Simulation summary

Compound, Space group, Case, Functional, Calculated band gap [eV], experimental value
CaK2Te4Zn2, No. 12, -, r²SCANh, 2.2, -
In3AlBi4, P-4m2, -, r²SCAN+D4+SOC, 0.0, -
Al5AsSb4, No. 82, at 1 GPa, evGW0@PBEsol, 1.7, -
α-silver gallium oxide, No. 166, -1.5% uniaxial strain along [1-100], r²SCAN, 1.0, "unstrained AgGaO2 (3-layer polytype, R-3m): band gap = 2.5 eV (powder, diffuse reflectance)"
CuTe2Tl, No. 122, -1.5% biaxial strain in the (001) plane, rev-vdW-DF2, 0.0, unstrained CuTe2Tl (phase not stated): band gap = 0.9 eV
AgPb2Br5, C2/c, -, TASK, 3.1, -
In2PdSn, No. 65, -, r²SCAN, 0.0, -
RbC2O2, C2/m, on the lattice of CsC2O2, DD-RSH-CAM, 6.3, -
La2RbSe4Tl, No. 187, -, revPBE0, 3.4, -
As3Be2PSn2, No. 5, -1.5% biaxial strain in the (001) plane, PBEsol, 0.5, -
Zn2SiO4-III, Pnma, +0.5% biaxial strain in the (010) plane, PBEsol, 2.7, "unstrained Zn2SiO4 (willemite, R-3): band gap = 5.4 eV"
NbO6Pb2Ti, No. 123, +2% biaxial strain in the (001) plane, HISS, 0.0, -